Simulation summary

revPBE+D3 run on Mn2ZnAs2 (P-3m1) (remark: D3 may have made this false) finished: volume = 17.2 Å³ per atom [experiment: volume 19.13 Å³/atom (diffraction)]
vdW-DF-cx run on L12 UAl₃ finished: volume = 19.1 Å³ per atom [experiment: volume 19.23 Å³/atom (diffraction)]
rev-vdW-DF2 run on orthorhombic LiBH₄ finished: volume = 8.4 Å³ per atom
r2SCAN0 run on BiCu3O2(SeO3)2Cl (Pmmn) finished: volume = 14.7 Å³ per atom [experiment: volume 14.73 Å³/atom (diffraction)]
PBEsol, at 300 K with vibrations, on the crystal relaxed again in that run on skutterudite CeFe₄P₁₂ finished: volume = 13.6 Å³ per atom
SCAN run on modified-fluorite RuO₂ finished: volume = 9.5 Å³ per atom [experiment: RuO2 (P42/mnm): volume 10.45 Å³/atom (diffraction)]
rVV10 run on C15 CsBi₂ finished: volume = 39.6 Å³ per atom
BEEF-vdW run on BaMn₂As₂ (I4/mmm) finished: volume = 23.3 Å³ per atom
OFR2 run on PdH (Fm3̄m) finished: volume = 8.5 Å³ per atom [experiment: volume 8.12 Å³/atom (diffraction)]
rev-vdW-DF2 run on cubic CrN finished: volume = 8.6 Å³ per atom [experiment: volume 8.92 Å³/atom (diffraction)]
r2SCAN0 run on diamond-cubic Ge (Fd3̄m) finished: volume = 22.4 Å³ per atom [experiment: volume 22.64 Å³/atom (298 K, diffraction)]
r2SCAN+D4 run on MoF₅ (C2/m) finished: volume = 13.9 Å³ per atom [experiment: volume 14.65 Å³/atom (diffraction)]
PBEsol run on Rb₂Zn₃(SeO₃)₄ (P2₁/c) finished: volume = 17.5 Å³ per atom [experiment: volume 17.32 Å³/atom (293 K, diffraction)]
revTPSS run on HfB₂O₅ (P2₁/c) finished: volume = 8.5 Å³ per atom
PBE+D3 run on K2FeGe3Se8 (P21) (remark: D3 may have made this false) finished: volume = 27.6 Å³ per atom [experiment: volume 28.22 Å³/atom (153 K, diffraction)]
revTPSS run on rock-salt YbSe (Fm-3m) finished: volume = 23.9 Å³ per atom [experiment: volume 26.09 Å³/atom (diffraction)]
r2SCAN0 run on zinc-blende AlP (F-43m) finished: volume = 20.4 Å³ per atom
r2SCAN+D3 run on Na₂Ga₂GeS₆ (Fdd2) finished: volume = 23.1 Å³ per atom [experiment: volume 23.31 Å³/atom (293 K, diffraction)]
r2SCAN run on half-Heusler TiNiSn (F4̄3m) finished: volume = 17.2 Å³ per atom [experiment: volume 17.47 Å³/atom (diffraction)]
AM05 run on orthorhombic PtSi finished: volume = 14.8 Å³ per atom [experiment: volume 14.95 Å³/atom (diffraction)]
HSEsol run on MnPS₃ (C2/m) finished: volume = 21.0 Å³ per atom
PBEsol, at 300 K with vibrations, on the crystal relaxed again in that run on rhombohedral perovskite LaAlO₃ finished: volume = 10.9 Å³ per atom [experiment: volume 10.85 Å³/atom (diffraction)]
PBE0 run on TbN (Fm-3m) finished: volume = 14.9 Å³ per atom [experiment: volume 15.01 Å³/atom (diffraction)]
PBE run on scheelite-type NaIO₄ (I4₁/a) finished: volume = 15.1 Å³ per atom [experiment: volume 14.18 Å³/atom (diffraction)]
vdW-DF2 run on cubic ZrO2 (Fm-3m) finished: volume = 11.7 Å³ per atom [experiment: volume 10.99 Å³/atom (diffraction)]
PBE run on Cr5Si3 (I4/mcm) finished: volume = 11.8 Å³ per atom [experiment: volume 12.18 Å³/atom (diffraction)]
rev-vdW-DF2 run on rocksalt NbN finished: volume = 10.7 Å³ per atom [experiment: volume 10.52 Å³/atom (diffraction)]
r2SCAN+rVV10 run on SrHI₃O₉ (P2₁/c) finished: volume = 14.4 Å³ per atom
BEEF-vdW run on antifluorite Mg₂Ge (Fm3̄m) finished: volume = 22.2 Å³ per atom
MS2 run on ThS (Fm-3m) finished: volume = 22.9 Å³ per atom [experiment: volume 22.93 Å³/atom (diffraction)]
r2SCAN+D3 run on Ba₃V₄O₁₃ (C2/c) finished: volume = 16.6 Å³ per atom [experiment: volume 16.68 Å³/atom (diffraction)]
vdW-DF-cx run on FeB-type YPt finished: volume = 21.5 Å³ per atom